Calculated properties

Mn3 Na1 S6 (space group P-3m1) / r²SCAN / calculated E_gap 0.00 eV
B8 Li1 Ta3 (space group P6/mmm) / r²SCAN / shear modulus G 145.2 GPa / E-modulus 351 GPa
TiMo2AlC2 MAX phase / r²SCAN / percentage of the positive CTE contribution offset by negative-Grüneisen modes at 300 K (r2SCAN) 0.00 % / r2SCAN full-QHA average linear CTE at 300 K 7.0 ppm/°C [expt.: linear thermal expansion coefficient 9 10⁻⁶/K (polycrystal, 98.3% dense, 350 to 1100 K)]
Cd5 Li2 O5 (space group P3m1) / r²SCAN / net magnetization 0.00 μB per atom
Mn3 Nb6 O11 (space group P-3m1) / r2SCAN+U / formation energy per atom -2.46 eV atom⁻¹
Hf3InC2 MAX phase / r²SCAN / r2SCAN electron-phonon resistivity at 300 K in the lowest-resistivity direction 12.66 micro-ohm cm / ratio of the largest to the smallest principal resistivity calculated with r2SCAN 5.36 / electron-phonon resistivity at 77 K in the Ziman approximation 2.58 micro-ohm cm / phonon-limited (1/ρ)(dρ/dT) at T = 300 K from r2SCAN 0.397 % per K / Drude relaxation time at 300 K (r2SCAN) 20.3 fs / ħω_p (r²SCAN) 3.73 eV
Mn1 Ti1 (space group Pm-3m), j: 1.2, double counting: fixed, bands: r2scan, kelvin: 600 / r2SCAN+DMFT at 600 K with J = 1.2 eV and a fixed double counting (remark: with mostly assumed scattering) / electronic thermal conductivity κ_e in the paramagnetic state at 600 K from DMFT 30.2 W/m·K
B1 Fe1 La1 (space group I4/mmm) / revTPSS (remark: the magnetic order is undecided) / maximum on-site magnetic moment 0.23 μB / net magnetization 0.00 T / absolute value of the spin polarization at E_F 0.00 % / ferromagnetic stabilization energy relative to the lowest competing magnetic order 0.0 meV per magnetic atom
Rh3 Sb1 (space group Pmmn), start: r²SCAN / G0W0@r2SCAN / excited-electron lifetime at 2 eV from one-shot GW 4.4 fs / mean free path for inelastic scattering of 2 eV electrons at the G0W0 level 3.1 nm / hot-hole lifetime at 2 eV (G0W0) 2.5 fs / G0W0 hole inelastic mean free path at 2 eV 0.5 nm / mean free path for inelastic scattering of 5 eV electrons at the G0W0 level 1.5 nm
Al1 Ga1 Mg1 Te4 (space group I-4) / a fit to the RPA's screening (on r2SCAN's bands) / screening parameter 1.12 Å⁻¹
Br12 Mn5 Na1 (space group C2/m) / r2SCAN+U+rVV10 (remark: the magnetic order is undecided) / maximum on-site magnetic moment 4.56 μB
DyAgSi (space group P-62m) / r²SCAN / visible light transmission (VLT) at 200 nm film thickness 0.00 % / −ε_1/ε_2 at 555 nm 0.00 / power reflection coefficient at 555 nm 46 % / polarization-dependent reflectance difference (555 nm) 5 points
Pr1 Tl3 (space group Pm-3m) / r²SCAN / formation energy per atom -0.40 eV atom⁻¹ [expt.: formation enthalpy -43.77 kcal/mol (AuCu3 type, 298 K, DTA)]
Lu1 Sn1 Zn1 (space group P63mc) / r²SCAN / bulk elastic modulus 74 GPa
Sc5S7 (space group C2/m) / r²SCAN / mass density 3.22 g/cm^3 / E_hull (compound itself excluded from the hull) 51 meV/atom / cohesive energy per atom 5.55 eV atom⁻¹ / electronic density of states at the Fermi level N(E_F) 0.17 per eV per atom
Cu5Ge (space group P-62m) / r²SCAN / average volume per atom 12.0 A^3/atom
Li3SbO4 (space group P2/c) / a fit to the RPA's screening (on r2SCAN's bands) / screening parameter 1.41 Å⁻¹
In4As3Te (space group I-42m), (103) surface / r2SCAN+rVV10 / surface energy σ 0.57 J m-2
Ag1 Al1 Mg2 Te4 (space group I-42m), temperature: 300, carriers: holes, doping: 19 / AMSET in r2SCAN with spin-orbit coupling / AMSET-calculated hole mobility μ_h at 300 K 39 cm² V⁻¹ s⁻¹ / S (AMSET, p = 10¹⁹ cm⁻³, T = 300 K) 298 μV/K / (S²σ)_max for hole doping (AMSET, T = 300 K) 14.3 μW/(cm K²)
zinc rhodium oxide (space group Fd-3m) / r²SCAN / mass density 7.20 g/cm^3 / E_hull (compound itself excluded from the hull) -37 meV/atom / cohesive energy per atom 4.53 eV atom⁻¹
rubidium trisulfide (space group Cmc21) / r2SCAN+rVV10 / lowest zone-center optical phonon frequency 45 cm⁻¹ / wavenumber of the highest vibrational mode at the Brillouin zone center with TO–LO splitting 466 cm⁻¹ / mean polar phonon frequency 101 cm⁻¹
As1 Ge1 Sc2 (space group P4/mmm) / r²SCAN / average volume per atom 20.8 A^3/atom
zinc blende beryllium polonide, start: r²SCAN / GW (G0W0@r2SCAN) / calculated E_gap 2.63 eV
Co1 Mg1 Ni1(101) slab (space group Imma) / r²SCAN / work function 3.38 eV